crystal, symmetry, system, experiment, theory, result
EuGa2Se4, Fddd, -, "a = 12.736, b = 21.336, c = 21.579 Å (diffraction, on the paper's own axes)", r2SCANh, lattice constant a 12.795 Å; lattice constant b 21.410 Å; lattice constant c 21.745 Å
B1 SmTe, -, 4f electrons treated as valence, -, PBEsol+U, magnetic moment 3.00 μB/atom
Be, P63/mmc, -, "a = 2.27, c = 3.59 Å (hcp, 298 K)", r2SCAN+rVV10, lattice constant a 2.260 Å; lattice constant c 3.570 Å
URu2Si2, I4/mmm, -, -, HSE06, magnetic moment 0.53 μB/atom